Simulation summary

- Br$_{6}$Cs$_{2}$GeSn [Fm$\bar{3}$m]: r²SCAN+rVV10 principal component of the electric field gradient at the cesium site 0.00 ×10²¹ V/m², principal component of the electric field gradient at the tin site 0.00 ×10²¹ V/m², principal component of the electric field gradient at the germanium site 0.00 ×10²¹ V/m², principal component of the electric field gradient at the bromine site 26.4 ×10²¹ V/m², η$_{Q}$(Br) 0.00, magnitude of the Br quadrupole coupling constant 197 MHz
- C$_{12}$H$_{8}$CuN$_{4}$S$_{2}$ [C2/c]: r²SCAN+rVV10 principal component of the electric field gradient at the copper site -8.10 ×10²¹ V/m², η$_{Q}$(Cu) 0.03, magnitude of the Cu quadrupole coupling constant 43.1 MHz, highest nuclear quadrupole resonance frequency of copper 21.6 MHz, principal component of the electric field gradient at the sulfur site 20.6 ×10²¹ V/m², η$_{Q}$(S) 0.06
- B$_{2}$MnO$_{6}$Zr [R$\bar{3}$]: r²SCAN+U principal component of the electric field gradient at the manganese site -1.35 ×10²¹ V/m², η$_{Q}$(Mn) 0.00, magnitude of the Mn quadrupole coupling constant 10.8 MHz, highest nuclear quadrupole resonance frequency of manganese 3.24 MHz, principal component of the electric field gradient at the zirconium site -4.66 ×10²¹ V/m², η$_{Q}$(Zr) 0.00
- F$_{4}$K$_{2}$OTe [Cmcm]: DFT (r2SCAN) principal component of the electric field gradient at the tellurium site -83.9 ×10²¹ V/m², η$_{Q}$(Te) 0.01, principal component of the electric field gradient at the oxygen site 12.6 ×10²¹ V/m², η$_{Q}$(O) 0.05, magnitude of the O quadrupole coupling constant 7.79 MHz, highest nuclear quadrupole resonance frequency of oxygen 2.34 MHz
- Cu$_{3}$O$_{16}$P$_{4}$Sb [Pm]: DFT (r2SCAN) principal component of the electric field gradient at the antimony site 12.3 ×10²¹ V/m², η$_{Q}$(Sb) 0.25, magnitude of the Sb quadrupole coupling constant 161 MHz, highest nuclear quadrupole resonance frequency of antimony 47.8 MHz
- RuSc$_{2}$Y [P4/mmm]: DFT (r2SCAN) principal component of the electric field gradient at the yttrium site -7.17 ×10²¹ V/m², η$_{Q}$(Y) 0.00, principal component of the electric field gradient at the scandium site -0.43 ×10²¹ V/m², η$_{Q}$(Sc) 0.00, magnitude of the Sc quadrupole coupling constant 2.31 MHz, highest nuclear quadrupole resonance frequency of scandium 0.496 MHz
- Ga$_{3}$NiRu$_{2}$Sc$_{3}$ [P$\bar{6}$2m]: DFT (r2SCAN) principal component of the electric field gradient at the gallium site 3.22 ×10²¹ V/m², η$_{Q}$(Ga) 0.01, magnitude of the Ga quadrupole coupling constant 13.3 MHz, highest nuclear quadrupole resonance frequency of gallium 6.66 MHz
- WMoNi14 [P4/mmm]: DFT (r2SCAN) principal component of the electric field gradient at the tungsten site -0.02 ×10²¹ V/m², principal component of the electric field gradient at the molybdenum site 1.10 ×10²¹ V/m², η$_{Q}$(Mo) 0.00, magnitude of the Mo quadrupole coupling constant 0.584 MHz, highest nuclear quadrupole resonance frequency of molybdenum 0.175 MHz
- IrNiY$_{2}$Zn [Imm2]: DFT (r2SCAN) principal component of the electric field gradient at the yttrium site -6.77 ×10²¹ V/m², η$_{Q}$(Y) 0.83, principal component of the electric field gradient at the nickel site 6.31 ×10²¹ V/m², η$_{Q}$(Ni) 0.69, magnitude of the Ni quadrupole coupling constant 24.7 MHz, highest nuclear quadrupole resonance frequency of nickel 13.3 MHz
- O$_{2}$Sb$_{2}$Se$_{3}$Sr$_{2}$ [C2/m]: DFT (r2SCAN) principal component of the electric field gradient at the strontium site 3.67 ×10²¹ V/m², η$_{Q}$(Sr) 0.93, magnitude of the Sr quadrupole coupling constant 27.0 MHz, highest nuclear quadrupole resonance frequency of strontium 4.18 MHz, principal component of the electric field gradient at the antimony site -22.3 ×10²¹ V/m², η$_{Q}$(Sb) 0.07
- KPuSnTe3 [P21/m]: r²SCAN+rVV10 principal component of the electric field gradient at the potassium site 0.96 ×10²¹ V/m², η$_{Q}$(K) 0.61, magnitude of the K quadrupole coupling constant 1.40 MHz, highest nuclear quadrupole resonance frequency of potassium 0.744 MHz, principal component of the electric field gradient at the tin site -8.62 ×10²¹ V/m², η$_{Q}$(Sn) 0.41
- NiPd$_{2}$Sc$_{3}$Sn$_{3}$ [P$\bar{6}$2m]: DFT (r2SCAN) principal component of the electric field gradient at the tin site -8.82 ×10²¹ V/m², η$_{Q}$(Sn) 0.80
- AgHfY$_{2}$ [P4/mmm]: DFT (r2SCAN) principal component of the electric field gradient at the silver site -3.95 ×10²¹ V/m², η$_{Q}$(Ag) 0.00
- LiPaPt$_{6}$ [P4/mmm]: DFT (r2SCAN) principal component of the electric field gradient at the lithium site 0.01 ×10²¹ V/m²
- TlBa2SbS5 [Cmc21]: r²SCAN+rVV10 principal component of the electric field gradient at the thallium site 20.8 ×10²¹ V/m², η$_{Q}$(Tl) 0.58, principal component of the electric field gradient at the antimony site -17.8 ×10²¹ V/m², η$_{Q}$(Sb) 0.01, magnitude of the Sb quadrupole coupling constant 234 MHz, highest nuclear quadrupole resonance frequency of antimony 70.2 MHz
- Zr2AuP [R-3m]: DFT (r2SCAN) principal component of the electric field gradient at the zirconium site 1.86 ×10²¹ V/m², η$_{Q}$(Zr) 0.00, magnitude of the Zr quadrupole coupling constant 7.91 MHz, highest nuclear quadrupole resonance frequency of zirconium 2.37 MHz, principal component of the electric field gradient at the phosphorus site -0.08 ×10²¹ V/m², η$_{Q}$(P) 0.00
- La$_{3}$NSi [P4/mbm]: r²SCAN+rVV10 principal component of the electric field gradient at the silicon site 2.67 ×10²¹ V/m², η$_{Q}$(Si) 0.12, principal component of the electric field gradient at the nitrogen site 0.69 ×10²¹ V/m², η$_{Q}$(N) 0.00, magnitude of the N quadrupole coupling constant 0.342 MHz, highest nuclear quadrupole resonance frequency of nitrogen 0.256 MHz
- InMnYTe3 [Pnma]: r²SCAN+rVV10 principal component of the electric field gradient at the yttrium site 2.67 ×10²¹ V/m², η$_{Q}$(Y) 0.12, principal component of the electric field gradient at the manganese site -1.83 ×10²¹ V/m², η$_{Q}$(Mn) 0.30, magnitude of the Mn quadrupole coupling constant 14.6 MHz, highest nuclear quadrupole resonance frequency of manganese 4.30 MHz
- AgF$_{8}$Ra$_{2}$ [Immm]: DFT (r2SCAN) principal component of the electric field gradient at the silver site -26.9 ×10²¹ V/m², η$_{Q}$(Ag) 0.20, principal component of the electric field gradient at the radium site 25.1 ×10²¹ V/m², η$_{Q}$(Ra) 0.09
- BaO$_{6}$Te$_{2}$ [Cmcm]: DFT (r2SCAN) principal component of the electric field gradient at the barium site -9.14 ×10²¹ V/m², η$_{Q}$(Ba) 0.22, magnitude of the Ba quadrupole coupling constant 52.1 MHz, highest nuclear quadrupole resonance frequency of barium 26.3 MHz
- CeRb$_{2}$S$_{6}$U$_{2}$ [C2/m]: r²SCAN+rVV10 principal component of the electric field gradient at the rubidium site -4.66 ×10²¹ V/m², η$_{Q}$(Rb) 0.10, magnitude of the Rb quadrupole coupling constant 15.0 MHz, highest nuclear quadrupole resonance frequency of rubidium 7.53 MHz
- B$_{2}$Rh$_{5}$Sc$_{3}$ [P4/mbm]: DFT (r2SCAN) principal component of the electric field gradient at the boron site 0.24 ×10²¹ V/m², η$_{Q}$(B) 0.66, magnitude of the B quadrupole coupling constant 0.232 MHz, highest nuclear quadrupole resonance frequency of boron 0.124 MHz
- SrMg11Al [C2/m]: DFT (r2SCAN) principal component of the electric field gradient at the strontium site 1.48 ×10²¹ V/m², η$_{Q}$(Sr) 0.25, magnitude of the Sr quadrupole coupling constant 10.9 MHz, highest nuclear quadrupole resonance frequency of strontium 1.80 MHz, principal component of the electric field gradient at the aluminum site -0.78 ×10²¹ V/m², η$_{Q}$(Al) 0.23
- Sb [Cmce]: r²SCAN+rVV10 principal component of the electric field gradient at the antimony site -13.4 ×10²¹ V/m², η$_{Q}$(Sb) 0.00, magnitude of the Sb quadrupole coupling constant 176 MHz, highest nuclear quadrupole resonance frequency of antimony 52.9 MHz [measured: Sb (R-3m): quadrupole coupling = 71.613 MHz (for Sb, for ¹²¹Sb, at 298 K, by nuclear quadrupole resonance, on a polycrystal), NQR frequency = 21.51 MHz (for Sb, for ¹²¹Sb, at room temperature, by pulsed nuclear quadrupole resonance, on a powder)]